Computed values

formula  symmetry  case  functional  remark  volume [Å³ per atom]  measured
vanadium pentoxide  No. 51  -  PET-OMat-S (machine-learned potential)  -  12.1  V2O5 (Pmmn): volume = 12.91 Å³/atom (diffraction)
calcium telluride  No. 221  at 1 GPa  SevenNet-l3i5 (machine-learned potential)  -  29.6  CaTe (Fm-3m) at ambient pressure: volume = 31.93 Å³/atom (diffraction)
Ta2Co2AlAs  No. 40  -  r2SCAN  -  15.3  -
Ta5Mn4Co  P4/mmm  -  MACE-MPA-0 (machine-learned potential)  -  14.3  -
IrPt4Ag3  No. 156  +1% biaxial strain in the (0001) plane  PET-OMat-S (machine-learned potential)  -  16.3  -
InGa3PNAs2  No. 25  -  r2SCAN  -  20.0  -
CuPt  No. 51  -  HSE06  -  13.6  -
C2H6IAs  No. 61  -  HSE06+D3  -  14.7  -
C8H10ClN3O  No. 2  at 1 GPa  rVV10  -  9.4  C8H10ClN3O (P-1) at ambient pressure: volume = 10.06 Å³/atom (150 K, diffraction)
MgCrMn2B4  Pmmm  -  rev-vdW-DF2  -  9.0  -
Na2YScTe4  No. 10  -  r2SCAN-L  -  30.1  -
Sr2NiTaO6  Fm-3m  -  LDA+U  -  11.6  -
Nb5Au2  I4/mmm  -  PBEsol  -  17.4  -
KGaBiH  No. 156  -  r2SCAN50  -  25.4  -
NiAg7  No. 139  -  r2SCAN  -  16.4  -
CrSiS3  No. 148  -  rev-vdW-DF2  not the ground state  18.6  -
AlMo  No. 141  -  HSE06  -  14.7  -
TaNb4TiC3  Cm  -  r2SCAN  -  13.8  -
PbHg2Se2Te  No. 71  -  PBEsol  -  26.3  -
WRh  No. 51  -  HSEsol  -  14.2  -
Pt2Al  No. 51  +3% biaxial strain in the (001) plane  r2SCAN  -  15.2  -
Ag2In2STe3  No. 5  at 6 GPa  HSE06  -  27.7  -
Li2MgSnTe4  No. 82  -  HSE06  -  32.9  -
Mg4Sc5Ni  P4/mmm  -  PBEsol  -  21.3  -